First-principles data

When rock-salt SnS (space group Fm-3m) (+2% biaxial strain in the (001) plane) is calculated with DFT-PBE, the energy relative to the unstrained cell is 7.971 meV/atom and the mean in-plane stress, positive in tension is 2.512 GPa.

We ran PW91 on an isolated sheet of ScFeCl6 (in-plane strain: +1%, biaxial) (remark: doubtful) and found that its hole mass (harmonic mean over directions) is 4.332 m_e.

When Ga2AlInSb4 (space group No. 25) (+1.5% [010] uniaxial strain) is calculated with DFT-PBE (remark: doubtful), the energy relative to the unstrained cell is 1.369 meV/atom.

When BiSe (space group P63/mmc) is calculated with PBE+rVV10L (remark: doubtful), the density of states within about 0.2 eV of the Fermi level is 0.561 states/eV per atom and the mean Fermi velocity is 6.615 10⁵ m/s.

We ran MEAM (force field) on ZrGa2-type TiAl2 (-2.4% [100] uniaxial strain) and found that its energy relative to the unstrained cell is 3.473 meV/atom and its uniaxial stress, positive in tension is -2.768 GPa.

Experimentally, ZnTe (zinc blende, F-43m) has a highest zone-centre phonon of 177 cm⁻¹ (single crystal, 300 K, off-resonance Raman). When rock-salt zinc telluride is calculated with PW91 (remark: without LO-TO splitting), the highest zone-center phonon is 60 cm-1.

When Sr2MgReS6 (space group No. 225) (initial space group: Fm-3m) is calculated with DFT-PBEsol, the formation energy is -1.0 eV/atom.

When V3Co2Ni2C7 (space group No. 63) is calculated with DFT-PBE, the magnetic moment is 0.0 μB/atom.

We ran DFT-PBEsol on Cu3In2AlO6 (space group C2/m) and found that its electron effective mass is 0.50 m_e.

In experiments on unstrained SrSe (NaCl structure, Fm-3m), the band gap is 3.81 eV (2 K, indirect, X-Gamma). We ran DFT-PBEsol on rock-salt strontium selenide (uniaxially strained by +2.4% along [001], zero transverse strain) and found that its theoretical band gap is 2.1 eV.

When ordered Sn0.125Ge0.125Si0.75 (space group No. 38) (+0.8% [010] uniaxial strain) is calculated with GFN1-xTB (tight binding), the energy relative to the unstrained cell is 0.482 meV/atom and the uniaxial stress, positive in tension is 0.842 GPa.

When Zr2TiSnS8 (space group No. 10) (-0.75% [100] uniaxial strain) is calculated with DFT (LDA), the theoretical band gap is 0.0 eV.